DFT results

| Crystal | Space group | System | Method | Remark | Result | experiment |
|---|---|---|---|---|---|---|
| hexagonal Rb₂Zn₃N₂Te | #191 | - | DFT-LDA | - | formation energy from the elements -0.3 eV/atom | - |
| monoclinic PdNi₃Ge₂Si₂ | #6 | +1.5% (010) biaxial strain | DFT-LDA | - | density of states within about 0.2 eV of the Fermi energy 0.320 states/eV per atom | - |
| tetragonal Ca₂ScVO₆ | #87 | -2% (001) biaxial strain | SevenNet-0 (machine-learned potential) | - | ΔE vs. the undeformed cell 7.265 meV per atom; average in-plane stress (σxx + σyy)/2 (tensile > 0) -5.093 GPa | - |
| rhombohedral Ga₄AlN₅ | #166 | constrained to the Sc₄AlN₅ lattice | GGA-PBEsol | - | computed band gap 0.2 eV | Al0.2Ga0.8N (alloy, wurtzite, P63mc): band gap = 3.88 eV (film, 295 K, optical transmission) |
| zincblende HfC | - | -1.2% [111] uniaxial strain | SevenNet-l3i5+D3(BJ) (machine-learned potential) | - | mean atomic volume 16 Å³/atom | - |
| Y2GeSiO7 | Cm | - | GGA-PBEsol | - | average electron effective mass 0.48 m_e | - |
| 4H-SiC | #186 | pressure: 4 GPa | GGA-PBEsol | - | static relative permittivity 11 | SiC (4H, P63mc) at ambient pressure: static permittivity = 9.7 (300 K) |
| orthorhombic InB₂AlP₄ | #38 | +2% strain along [001], no Poisson relaxation | GGA-PBEsol | doubtful: the gap is so narrow that the bands may be inverted | average electron effective mass 0.49 m_e | - |
| monoclinic Sn₂Sb₂Se₅ | #8 | -3% [100] uniaxial strain | r2SCAN meta-GGA | - | mean atomic volume 28 Å³/atom | - |
| orthorhombic SnSiO₄ | #31 | - | r2SCAN meta-GGA | - | computed minimum direct band gap 2.441 eV | - |
| rutile VO₂ | - | - | GGA-PBE | - | unit-cell edge length a 4.588 Å; unit-cell edge length c 2.843 Å; volumetric mass density 4.602 g cm⁻³; mean nearest-neighbour distance 1.925 Å | a = 4.53, c = 2.869 Å (rutile, high-temperature tetragonal phase), density = 4.65 g/cm³ (tetragonal, theoretical density) |
| cubic YPb₃ | #221 | constrained to the CaPb₃ lattice | GGA-PBE | doubtful: the k-mesh, or the interpolation on it, may be too coarse | density of states within about 0.2 eV of the Fermi energy 0.548 states/eV per atom; average vF 5.871 10⁵ m/s | - |